Simulation summary

Compound, Space group, Case, Theory, Remark, Result, experiment
NbZrN₂, Pmma, "point defect O_N (next to 2 Nb and 4 Zr), 25% O", PBEsol, -, electronic density of states near the Fermi level (within about 0.4 eV) 0.310 states/eV per atom, -
RuSeTe, Pmn2₁, -, BLYP, -, calculated minimum direct band gap 0.879 eV, -
stibiocolumbite (SbNbO₄), -, "neutral point defect V_Sb, 48-atom cell, from the pure elements", PBEsol, -, ΔE_f 5.4 eV, -
rock-salt scandium(III) nitride(001) surface, Fm-3m, 18.0 Å film, PBEsol, -, surface energy γ 1.4 J m-2, -
zinc-blende copper monochloride, -, -, PBE+SOC, -, average volume per atom 20 Å³/atom, volume = 19.90 Å³/atom (diffraction)
dhcp aluminium, P6₃/mmc, "neutral point defect V_Al (site 2 of 2), 48-atom cell, from the pure elements", LDA, doubtful: it includes the strain energy of another functional's geometry, ΔE_f 0.7 eV, -
palladium (Pd), -, "(110) surface, 21.9 Å film", SevenNet-0 (machine-learned potential), -, surface energy γ 1.4 J m-2, "Pd (fcc, Fm-3m): mean surface energy = 2.1 J/m²"
ordered Bi₂Se₀.₅S₀.₅, P-3m1, "neutral point defect V_S, 36-atom cell, from the pure elements", vdW-DF2, doubtful: it includes the strain energy of another functional's geometry, ΔE_f 0.9 eV, -
TiMoN, P3m1, "neutral Ti-on-Mo antisite, 27-atom cell", LDA, -, electronic density of states near the Fermi level (within about 0.4 eV) 0.476 states/eV per atom, -
δ-Al₃Pd₂, -, "neutral point defect Al_Pd, 30-atom cell", r²SCAN, -, electronic density of states near the Fermi level (within about 0.4 eV) 0.201 states/eV per atom, -
ordered NaTa₀.₅Nb₀.₅O₃, C2, -, optB88-vdW, -, average volume per atom 14 Å³/atom, -
Zn₂RuLi, Fm-3m, "neutral point defect Ru_Li, 32-atom cell", LDA, -, electronic density of states near the Fermi level (within about 0.4 eV) 0.604 states/eV per atom, -
MoTaS₄, P-6m2, "point defect P_S (next to 3 Mo), 1 in 16", PBE+D3(BJ), -, lattice constant a 3.237 Å; unit-cell parameter c 11.85 Å; average distance from the dopant site to its 3 nearest neighbors 2.421 Å; per-atom volume change ΔV/V_0 -0.608 %, -
aluminium nitride (AlN), -, "(11-20) surface, 9.3 Å film", PBE+D3, doubtful: it includes the strain energy of another functional's geometry, surface energy γ 2.6 J m-2, -
MgCd4STe4, Cm, -, PBE, -, average volume per atom 34 Å³/atom, -
Sb₂SSeI₂, P2₁/m, "point defect Pb_Sb (3-fold site), 1 in 8", PBE+D3(BJ), -, substitution energy E_sub 0.2 eV, -
ordered W₀.₅Mo₀.₅Te₂, -, "point defect Br_Te (next to 2 Mo and 1 W) in a sheet, 4.17% Br", PBEsol, -, out-of-plane distance between the outermost atoms 3.653 Å; average distance from the dopant site to its 3 nearest neighbors 2.583 Å; per-atom area change ΔA/A_0 0.075 %, -
WZrC₂(11-20) surface, P-6m2, 6.1 Å film, PBEsol, doubtful, electronic density of states near the Fermi level (within about 0.2 eV) 0.380 states/eV per atom, -
Al₂GaBAs₄, Pm, "neutral point defect V_As (site 4 of 4), 32-atom cell", r²SCAN, -, average nearest-neighbor outward relaxation at the defect site 0.134 Å; maximum atomic displacement in the host lattice 0.648 Å, -
VPt2Si3, Pmc21, -, LDA, -, lattice constant a 3.450 Å; unit-cell edge length b 9.006 Å; unit-cell parameter c 5.376 Å, -
NiSi2, Fm-3m, "(111) surface, 9.4 Å film", PBE, -, E_vac − E_F 4.5 eV, NiSi2 (Fm-3m): work function = 5.03 eV
Ni3Pd, -, "(111) film, about 8 Å thick, with Cu for the outermost Ni", PBE, -, E_vac − E_F 4.9 eV, -
Os₂CsO₆, I4₁/amd, "point defect Ba_Cs, 1 in 4", PBEsol, -, lattice constant a 7.164 Å; unit-cell parameter c 10.13 Å; average distance from the dopant site to its 6 nearest neighbors 2.945 Å; per-atom volume change ΔV/V_0 -1.273 %, -
PtK₂C₂, -, "(11-20)-oriented film, about 10 Å thick (on the ordered crystal's own axes)", PBEsol, -, electron affinity (EA) 1.7 eV, -
NiCuAl2, P4/mmm, "(110) surface, 4.1 Å film", revPBE, -, E_vac − E_F 4.6 eV, -
zinc-blende gallium bismide(110) surface, -, 11.2 Å film, r2SCAN+rVV10, -, electron affinity (EA) 4.1 eV, -
Ga₄In₂P₅As, Pm, "point defect Ge_P (site 4 of 5), 10% Ge", PBEsol, -, lattice constant a 6.931 Å; unit-cell edge length b 3.952 Å; unit-cell parameter c 9.822 Å; average distance from the dopant site to its 4 nearest neighbors 2.435 Å; per-atom volume change ΔV/V_0 1.056 %, -
ordered CdS₀.₅Se₀.₅, P3m1, "neutral point defect V_Se (site 1 of 2), 32-atom cell", HSE06@PBE, -, calculated HOMO-LUMO energy gap ΔE_HL 1.939 eV, -
PtTiSi(010) surface, Pnma, 5.7 Å film, PBEsol, -, ⟨d_NN⟩ 2.445 Å; vertical distance between the film's topmost and bottommost nuclei 4.109 Å; smallest interatomic separation 2.322 Å, -
sodium bismuth disulfide (NaBiS₂), R-3m, "(11-20) surface, 16.1 Å film", PBE+D3(BJ), doubtful: it includes the strain energy of another functional's geometry, surface energy γ 0.7 J m-2, -
BiSb₃Te₆, Cm, "2D form, 2 layers", PET-OMAD-S+D3(BJ) (machine-learned potential), -, energy of cleavage 0.8 J m-2, -
D019 Ir₃W(0001) surface, P6₃/mmc, 11.0 Å film, PBEsol, -, calculated band gap E_g 0.0 eV, -